Calculations on the point defect V$_{Ge}^{0}$ in ordered Sn$_{0.5}$Ge$_{0.5}$O (space group P4/nmm, #129) (32-atom cell) with DFT (LDA) yield a theoretical widest gap near the Fermi level of 0.748 eV and a theoretical gap between filled and empty levels of 0.000 eV.
With PET-OMAD-S (machine-learned potential), we obtain for Y6GaB2Pb (space group P4/mmm) a formation energy of -0.36 eV per atom.
With DFT-PBEsol, we obtain for CdZnGeO$_{4}$ (space group Imma, #74) a volume of 11.6 Å³ per atom.
With DFT-PBE, we obtain for the (110) facet of α-elemental iron (9.9 Å film) (remark: doubtful: it includes the strain energy of another functional's geometry) a surface energy of 2.51 J/m². When Fe (bcc, Im-3m) is measured, the mean surface energy is 2.1 J/m².
Calculations on the point defect V$_{Ga}^{0}$ in Cu$_{2}$GaAlO$_{4}$ (space group P2/m, #10) (32-atom cell) with DFT-PBE (remark: doubtful) yield a net spin moment of the cell of 0.002 μB and a largest spin moment on one atom of 0.176 μB.
Calculations on WC-type VN (space group P-6m2) with PET-OMat-S (machine-learned potential) yield a volume of 8.6 Å³ per atom. In experiments on VN (Fm-3m), the volume is 8.82 Å³/atom (293 K, diffraction).
With DFT-PBE, we obtain for the point defect O$_{N}$ (next to 6 Sc) in ordered Sc$_{0.75}$In$_{0.25}$N (space group P4/mmm, #123) (1 in 16) a substitution energy of -2.81 eV.
With WC, we obtain for P substituting for C in a sheet of C (1 in 32) an ionization potential of 4.39 eV.
With HSEsol, we obtain for the (11-20) facet of Pb$_{5}$S$_{3}$SeTe (space group R3m, #160) (4.3 Å film) an ionization potential of 5.15 eV.
Calculations on Ta substituting for Ti in BaSrTiZrO6 (space group F-43m) (1 in 4) with DFT-PBEsol yield a lattice constant a of 8.133 Å, a mean distance from the doped site to its 6 nearest neighbours of 1.981 Å and a change in volume per atom of 1.296 %.
Calculations on the (001) facet of iron monoboride (space group Cmcm, #63) (7.4 Å film) with DFT-PBE yield a net magnetic moment of 0.72 μB per atom.
With rev-vdW-DF2, we obtain for B11 ZrAg (space group P4/nmm) (remark: doubtful: it includes the strain energy of another functional's geometry) a formation energy of -0.15 eV per atom.
Calculations on a (10-10) film of SiO2 (about 7 Å thick, with Se for the outermost O) with HSE06@PBE yield an ionization potential of 6.83 eV.
Calculations on diamond cubic elemental silicon with DFT-PBE yield a longitudinal speed of sound in a polycrystal of 8.696 km/s, a transverse speed of sound in a polycrystal of 5.242 km/s and an elastic Debye temperature of 631.1 K. As measured, Si (Fd-3m) has a longitudinal speed of sound of 8.99 km/s (single crystal), a transverse speed of sound of 5.4 km/s and a Debye temperature of 625 K (diamond, mean value).
Calculations on MgHgSeTe (space group R3m, #160) with HSEsol yield a theoretical widest gap near the Fermi level of 0.946 eV and a theoretical gap between filled and empty levels of 0.946 eV.
With PBEsol+SOC, we obtain for the (100) facet of LaPd$_{2}$Ge$_{2}$ (space group I4/mmm, #139) (4.4 Å film) (remark: doubtful: it includes the strain energy of another functional's geometry) a surface energy of 1.25 J/m².